Calculated properties

Crystal & Symmetry & Case & Method & Remark & Result & lab value \\
\hline
Be3La2P4 & P-6m2 & - & DFT (PBE) & doubtful & elastic constant C44 23.36 GPa; Poisson's ratio (Hill average) 0.303; longitudinal speed of sound in a polycrystal 5.497 km/s; transverse speed of sound in a polycrystal 2.922 km/s; elastic Debye temperature 344.9 K & - \\
CsCl-type AgZn & - & - & DFT (r2SCAN) & - & elastic constant C44 62.49 GPa; Poisson's ratio (Hill average) 0.387 & C44 54.8 GPa (ultrasonic pulse-echo data of Matsuo 1980) \\
Ga3As2P & P3m1 & - & PET-MAD-S 1.6+D3(BJ) (machine-learned potential) & - & elastic constant C44 38.45 GPa; Poisson's ratio (Hill average) 0.241; Vickers hardness (empirical estimate) 6.624 GPa; longitudinal speed of sound in a polycrystal 5.069 km/s; transverse speed of sound in a polycrystal 2.961 km/s; elastic Debye temperature 351.2 K & - \\
Al2NP & R3m, #160 & - & DFT (PBEsol) & - & elastic constant C44 48.32 GPa & - \\
Al4NP3 & P-43m, #215 & - & DFT (PBE) & - & elastic constant C44 73.89 GPa; Poisson's ratio (Hill average) 0.253; Vickers hardness (empirical estimate) 8.713 GPa; longitudinal speed of sound in a polycrystal 8.332 km/s; transverse speed of sound in a polycrystal 4.793 km/s; elastic Debye temperature 607.5 K & - \\
TiSi4C5 & R3m & - & PET-OMat-S (machine-learned potential) & - & elastic constant C44 77.58 GPa; Poisson's ratio (Hill average) 0.241; longitudinal speed of sound in a polycrystal 10.32 km/s; transverse speed of sound in a polycrystal 6.031 km/s; elastic Debye temperature 894.1 K & - \\
bcc molybdenum & - & - & DFT (PBE) & - & elastic constant C44 102.4 GPa; Poisson's ratio (Hill average) 0.300; longitudinal speed of sound in a polycrystal 6.428 km/s; transverse speed of sound in a polycrystal 3.436 km/s; elastic Debye temperature 455.8 K & C44 109 GPa (bcc, single crystal), Poisson's ratio 0.293 (fiber), longitudinal speed of sound 6.25 km/s (bcc), transverse speed of sound 3350 m/s, or 3.35 km/s (bcc), Debye temperature 375 K (calorimetric, fit at T near theta/2) \\
TaNbMn2Ru4 & R-3m & - & MACE-MPA-0 (machine-learned potential) & - & elastic constant C44 102.5 GPa & - \\
BiKNb2O6 & P4/mmm, #123 & - & SevenNet-l3i5 (machine-learned potential) & - & elastic constant C44 12.01 GPa & - \\
LiPdSn2 & Fm-3m & - & WC & - & elastic constant C44 19.15 GPa; Poisson's ratio (Hill average) 0.418; longitudinal speed of sound in a polycrystal 3.567 km/s; transverse speed of sound in a polycrystal 1.339 km/s; elastic Debye temperature 169.5 K & - \\
HfN8Si5 & R-3m, #166 & - & PET-OMat-S (machine-learned potential) & - & elastic constant C44 186.6 GPa; Poisson's ratio (Hill average) 0.191; longitudinal speed of sound in a polycrystal 9.614 km/s; transverse speed of sound in a polycrystal 5.940 km/s; elastic Debye temperature 925.8 K & - \\
Ge2HfLi2Sr & P-62m, #189 & - & PET-MAD-S 1.6+D3(BJ) (machine-learned potential) & - & elastic constant C44 58.92 GPa; Poisson's ratio (Hill average) 0.186; longitudinal speed of sound in a polycrystal 4.463 km/s; transverse speed of sound in a polycrystal 2.773 km/s; elastic Debye temperature 336.3 K & - \\
Li4MgPbRh2 & R3m, #160 & - & MACE-MPA-0 (machine-learned potential) & - & elastic constant C44 16.07 GPa; Poisson's ratio (Hill average) 0.334; longitudinal speed of sound in a polycrystal 3.683 km/s; transverse speed of sound in a polycrystal 1.840 km/s; elastic Debye temperature 243.5 K & - \\
Ba2Ca2HgO8Pd3 & P4/mmm, #123 & - & PET-OMat-S (machine-learned potential) & - & elastic constant C44 9.13 GPa; Poisson's ratio (Hill average) 0.352 & - \\
Pd (palladium) & Fm-3m, #225 & - & DFT (PBE) & - & elastic constant C44 65.18 GPa; Poisson's ratio (Hill average) 0.381; longitudinal speed of sound in a polycrystal 4.469 km/s; transverse speed of sound in a polycrystal 1.960 km/s; elastic Debye temperature 265.0 K & C44 71.7 GPa (single crystal, 300 K, adiabatic), Poisson's ratio 0.39 (296 K, annealed), longitudinal speed of sound 4.68 km/s (polycrystal), transverse speed of sound 2.005 km/s (cubic, 0 K), Debye temperature 275 K (fcc, 298 K, calorimetric) \\
Ga6PAs5 & P3m1 & - & SevenNet-l3i5 (machine-learned potential) & - & elastic constant C44 27.48 GPa; Poisson's ratio (Hill average) 0.286; Vickers hardness (empirical estimate) 4.677 GPa; longitudinal speed of sound in a polycrystal 4.591 km/s; transverse speed of sound in a polycrystal 2.512 km/s; elastic Debye temperature 292.3 K & - \\
Ga2Al3P4As & R3m & - & PET-OMAD-S (machine-learned potential) & - & elastic constant C44 35.97 GPa & - \\
PbSeSn2Te2 & P3m1, #156 & - & SevenNet-0 (machine-learned potential) & - & elastic constant C44 13.18 GPa; Poisson's ratio (Hill average) 0.356; longitudinal speed of sound in a polycrystal 2.887 km/s; transverse speed of sound in a polycrystal 1.365 km/s; elastic Debye temperature 144.0 K & - \\
Al2LaO6Ti & P4/mmm, #123 & - & MACE-MPA-0 (machine-learned potential) & - & elastic constant C44 96.38 GPa & - \\
half-Heusler AuMgSn & F-43m, #216 & - & DFT (PBE) & - & elastic constant C44 31.31 GPa; Poisson's ratio (Hill average) 0.323; longitudinal speed of sound in a polycrystal 3.557 km/s; transverse speed of sound in a polycrystal 1.818 km/s; elastic Debye temperature 213.3 K & - \\
As2BiGa3 & I-4m2, #119 & using the Ga3As2Sb cell parameters & DFT (PBE) & - & elastic constant C44 35.75 GPa; Poisson's ratio (Hill average) 0.286; longitudinal speed of sound in a polycrystal 4.012 km/s; transverse speed of sound in a polycrystal 2.197 km/s; elastic Debye temperature 247.0 K & - \\
Al2GaN3 & I-4m2, #119 & - & PET-MAD-S 1.6 (machine-learned potential) & - & elastic constant C44 180.4 GPa & - \\
antiperovskite Fe2NNi2 & P4/mmm, #123 & - & MACE-MPA-0 (machine-learned potential) & - & elastic constant C44 83.82 GPa & - \\
Li4VH4 & I4/m & - & PET-OMat-S (machine-learned potential) & not the ground state; doubtful: it relaxed to a cell whose proportions differ from the given one's by over 8% & elastic constant C44 43.29 GPa; Poisson's ratio (Hill average) 0.316; longitudinal speed of sound in a polycrystal 6.046 km/s; transverse speed of sound in a polycrystal 3.134 km/s; elastic Debye temperature 492.8 K & - \\
ordered MgS0.6Se0.4 & R3m, #160 & - & PET-MAD-S 1.6 (machine-learned potential) & - & elastic constant C44 16.88 GPa; Poisson's ratio (Hill average) 0.335; longitudinal speed of sound in a polycrystal 5.540 km/s; transverse speed of sound in a polycrystal 2.760 km/s; elastic Debye temperature 319.1 K & - \\
ZrGeO4 (zirconium germanate) & P-421m, #113 & - & rigid-ion Morse (force field) & - & elastic constant C44 134.3 GPa; Poisson's ratio (Hill average) 0.276; longitudinal speed of sound in a polycrystal 8.909 km/s; transverse speed of sound in a polycrystal 4.958 km/s; elastic Debye temperature 737.9 K & - \\
rhombohedral rubidium germanium iodide & R3m, #160 & - & PET-OMat-S (machine-learned potential) & - & elastic constant C44 3.57 GPa; Poisson's ratio (Hill average) 0.236; longitudinal speed of sound in a polycrystal 1.793 km/s; transverse speed of sound in a polycrystal 1.054 km/s; elastic Debye temperature 96.73 K & - \\
ordered Hf0.375Zr0.625N & P3m1, #156 & - & MACE-MPA-0 (machine-learned potential) & - & elastic constant C44 120.8 GPa; Poisson's ratio (Hill average) 0.252; longitudinal speed of sound in a polycrystal 6.793 km/s; transverse speed of sound in a polycrystal 3.913 km/s; elastic Debye temperature 564.5 K & - \\
InN2Y & R-3m, #166 & - & PET-MAD-S 1.6 (machine-learned potential) & - & elastic constant C44 67.36 GPa; Poisson's ratio (Hill average) 0.301; longitudinal speed of sound in a polycrystal 6.464 km/s; transverse speed of sound in a polycrystal 3.446 km/s; elastic Debye temperature 481.4 K & - \\
simple cubic bismuth & Pm-3m, #221 & - & r2SCAN+D4 & - & elastic constant C44 7.47 GPa; Poisson's ratio (Hill average) 0.329 & Bi (R-3m): Poisson's ratio 0.33 (293 K, isotropic solid) \\
Co2HfV2 & I4/mmm, #139 & - & MACE-MPA-0 (machine-learned potential) & - & elastic constant C44 46.32 GPa; Poisson's ratio (Hill average) 0.385; longitudinal speed of sound in a polycrystal 4.538 km/s; transverse speed of sound in a polycrystal 1.963 km/s; elastic Debye temperature 271.6 K & - \\
ordered In0.5Ga0.5S & R3m, #160 & - & PET-OMAD-S+D3(BJ) (machine-learned potential) & - & elastic constant C44 15.85 GPa & - \\